Computed values

Compound & Symmetry & Case & Method & Remark & Result & measured \\
\hline
tetragonal NbZr$_{2}$TaO$_{8}$ & P$\bar{4}$m2 & at 7.5 GPa & DFT-PBE & doubtful & density of electronic states g(E) within roughly 0.4 eV on either side of the Fermi level 0.522 states/eV per atom & - \\
NiAs-type chromium antimonide & - & started as P63/mmc & PW91 & - & density of electronic states g(E) within roughly 0.4 eV on either side of the Fermi level 0.573 states/eV per atom; electron spin polarization in an energy window around E$_{F}$ 34.44 %; largest on-site spin moment 2.674 μ_B & ordered moment = 2.48 μB (for Cr, give or take 0.13, at 1.5 K, by neutron diffraction, on a single crystal) \\
tetragonal TiHf$_{5}$N$_{6}$ & P4/mmm & +2% uniaxial strain along [100] & DFT-r2SCAN & - & density of electronic states g(E) within roughly 0.4 eV on either side of the Fermi level 0.328 states/eV per atom & - \\
trigonal PtSSe & P3m1 & P3m1 order with 60% unlike pairs & DFT-r2SCAN & - & density of electronic states g(E) within roughly 0.4 eV on either side of the Fermi level 0.157 states/eV per atom & - \\
hexagonal Nb$_{2}$SSe$_{3}$ & P$\bar{6}$m2 & +1.5% biaxial strain in the (0001) plane, other dimensions held & PBE+D3(BJ) & doubtful & density of electronic states g(E) within roughly 0.4 eV on either side of the Fermi level 0.718 states/eV per atom & - \\
rhombohedral Nb$_{2}$Ti$_{4}$HfN$_{7}$ & R3m & - & optB88-vdW & - & density of electronic states g(E) within roughly 0.4 eV on either side of the Fermi level 0.417 states/eV per atom & - \\
hexagonal SnIn$_{3}$Pd$_{8}$ & P$\bar{6}$m2 & - & LAK & - & density of electronic states g(E) within roughly 0.4 eV on either side of the Fermi level 0.393 states/eV per atom & - \\
orthorhombic NiCo$_{2}$Si$_{6}$ & Cmmm & - & DFT-PBE & - & density of electronic states g(E) within roughly 0.4 eV on either side of the Fermi level 0.271 states/eV per atom; ΔE relative to the I4/mmm configuration -3.017 meV/atom & - \\
La-123 (La-123) & - & -3% uniaxial strain along [001], other dimensions held & DFT-PBE & doubtful & density of electronic states g(E) within roughly 0.4 eV on either side of the Fermi level 0.380 states/eV per atom & - \\
trigonal Nb$_{2}$HfSnS$_{8}$ & P3m1 & - & DFT-PBE & - & density of electronic states g(E) within roughly 0.4 eV on either side of the Fermi level 0.331 states/eV per atom & - \\
trigonal MoTiN$_{2}$ & P$\bar{3}$m1 & - & DFT-r2SCAN & - & density of electronic states g(E) within roughly 0.4 eV on either side of the Fermi level 0.381 states/eV per atom & - \\
cubic HgMgTe$_{2}$ & Fd$\bar{3}$m & - & r2SCAN+D3(BJ) & - & density of electronic states g(E) within roughly 0.4 eV on either side of the Fermi level 0.409 states/eV per atom & - \\
body-centered cubic lithium metal & - & started as bcc & PBE+D3(BJ) & - & density of electronic states g(E) within roughly 0.4 eV on either side of the Fermi level 0.456 states/eV per atom; Hill-averaged shear modulus G$_{H}$ 5.46 GPa; isotropic Young's modulus in the Voigt–Reuss–Hill (VRH) scheme 14.66 GPa; elastic constant C$_{11}$ 17.31 GPa; elastic constant C$_{12}$ 14.73 GPa; elastic constant C$_{44}$ 12.66 GPa & shear modulus = 4.3 GPa (bcc), Young's modulus = 11.47 GPa (bcc, 83 K), C11 = 13.5 GPa (bcc, 298 K), C12 = 11.44 GPa (bcc, single crystal, 298 K), C44 = 8.8 GPa (bcc, 298 K) \\
monoclinic Zr$_{2}$HfN$_{3}$ & C2/m & -3% uniaxial strain along [001] & DFT (LDA) & - & density of electronic states g(E) within roughly 0.4 eV on either side of the Fermi level 0.314 states/eV per atom & - \\
rhombohedral Co$_{2}$BaAsPO$_{8}$ & R3 & -2% biaxial strain in the (0001) plane & DFT (LDA) & doubtful & density of electronic states g(E) within roughly 0.4 eV on either side of the Fermi level 0.309 states/eV per atom; electron spin polarization in an energy window around E$_{F}$ -98.85 % & - \\
tetragonal Al$_{8}$Ru$_{4}$Y & I4/mmm & - & DFT-r2SCAN & - & density of electronic states g(E) within roughly 0.4 eV on either side of the Fermi level 0.682 states/eV per atom & - \\